First-principles data

crystal  symmetry  measured  method  result
hexagonal PtMgGd  P-62m  -  GGA-PBE  compression modulus 80 GPa
tetragonal Al<sub>2</sub>PbTe<sub>4</sub>  I422  -  r2SCAN+rVV10  net magnetic moment μ 0.00 Bohr magnetons per atom
monoclinic FeCsO<sub>2</sub>  C2/c  -  r2SCAN+rVV10  formation enthalpy -1.70 eV per atom
tetragonal TlCN  P4/nmm  TlCN (CsCl type, Pm-3m): density = 5.96 g/cm³  HSE06  theoretical direct band gap 3.47 eV; ρ 5.96 g/cm3
BaCl2F8  I422  -  HSE06  theoretical band gap E<sub>g</sub> 5.48 eV
monoclinic ScTl<sub>3</sub>F<sub>6</sub>  Cc  -  r²SCAN  high-frequency dielectric constant ε<sub>∞</sub> (r2SCAN) 3.28
monoclinic C<sub>4</sub>N<sub>2</sub>Cl<sub>6</sub>  C2/m  -  r2SCAN+D4  net magnetic moment μ 0.00 Bohr magnetons per atom
monoclinic Zn<sub>3</sub>Co<sub>5</sub>La<sub>11</sub>  Cm  -  r²SCAN  ρ 6.73 g/cm3; cohesive energy 3.80 eV per atom; DOS at E<sub>F</sub> 0.83 per eV per atom
tetragonal AlNaSi  P4/nmm  -  r²SCAN  net magnetic moment μ 0.00 Bohr magnetons per atom
YAgTe2  P-421m  -  r2SCAN+rVV10  shear modulus G 23 GPa; elastic modulus (E) 59 GPa
rhombohedral SrMgC<sub>2</sub>O<sub>6</sub>  R32  -  r²SCAN  net magnetic moment μ 0.00 Bohr magnetons per atom
orthorhombic MnThH<sub>8</sub>  Amm2  -  r²SCAN  ρ 6.78 g/cm3; signed distance to the hull of all other phases (positive above) 66 meV atom⁻¹; cohesive energy 3.00 eV per atom; DOS at E<sub>F</sub> 0.08 per eV per atom
scheelite-type ReNaO<sub>4</sub>  -  -  HSE06  theoretical direct band gap 5.14 eV
trigonal ReRb<sub>2</sub>F<sub>6</sub>  P-3m1  -  r²SCAN  volume 16.5 Å³ per atom
orthorhombic InAu<sub>2</sub>K  Cmcm  -  r²SCAN  net magnetic moment μ 0.00 Bohr magnetons per atom
orthorhombic FeSCl  Pca2<sub>1</sub>  -  r2SCAN+rVV10  theoretical band gap E<sub>g</sub> 0.99 eV
tetragonal Pt<sub>3</sub>CrGe  P4/nmm  -  GGA-PBE  net magnetic moment μ 0.00 Bohr magnetons per atom
trigonal Cu<sub>5</sub>Li<sub>2</sub>S<sub>5</sub>  P3m1  -  GGA-PBEsol  formation enthalpy -0.48 eV per atom
D019 Co<sub>3</sub>Mo  P6<sub>3</sub>/mmc  -  r²SCAN  net magnetic moment μ 0.00 Bohr magnetons per atom
rhombohedral SnTi<sub>2</sub>MgO<sub>6</sub>  R-3  -  HSE06  theoretical band gap E<sub>g</sub> 3.07 eV
hexagonal Sn<sub>2</sub>Ga<sub>2</sub>BaCs  P6<sub>3</sub>/mmc  -  r²SCAN  shear modulus G 21 GPa; elastic modulus (E) 51 GPa
orthorhombic NiO<sub>2</sub>H<sub>2</sub>  Pmn2<sub>1</sub>  -  r2SCAN+U+rVV10  net magnetic moment μ 0.00 Bohr magnetons per atom
Be3As2  P-4m2  -  r²SCAN  formation enthalpy -0.16 eV per atom
CeHfCo4B4  P4/mmm  -  r²SCAN  formation enthalpy -0.52 eV per atom
orthorhombic RbCsP<sub>3</sub>  Fmmm  -  r²SCAN  theoretical band gap E<sub>g</sub> 1.03 eV
orthorhombic VP<sub>2</sub>O<sub>7</sub>  Fdd2  VP2O7 (P21): volume = 12.38 Å³/atom (diffraction)  r²SCAN  volume 12.8 Å³ per atom
orthorhombic ScY<sub>2</sub>B<sub>5</sub>  Cmcm  -  GGA-PBE  ρ 4.62 g/cm3; cohesive energy 6.02 eV per atom; DOS at E<sub>F</sub> 0.34 per eV per atom
hexagonal Mo<sub>3</sub>RaSb<sub>3</sub>  P6<sub>3</sub>/m  -  r²SCAN  ρ 7.54 g/cm3; signed distance to the hull of all other phases (positive above) 29 meV atom⁻¹; cohesive energy 4.05 eV per atom; DOS at E<sub>F</sub> 0.76 per eV per atom
rhombohedral Rb<sub>6</sub>O<sub>2</sub>Br<sub>4</sub>  R-3c  -  r2SCAN+rVV10  volume 34.4 Å³ per atom
trigonal Al<sub>2</sub>YbSi<sub>2</sub>  P-3m1  -  r²SCAN  compression modulus 70 GPa
monoclinic La<sub>2</sub>BaO<sub>4</sub>  P2<sub>1</sub>/m  -  r²SCAN  theoretical band gap E<sub>g</sub> 3.68 eV
tetragonal AuHgCs<sub>2</sub>F<sub>6</sub>  I4/mmm  -  r²SCAN  theoretical band gap E<sub>g</sub> 1.02 eV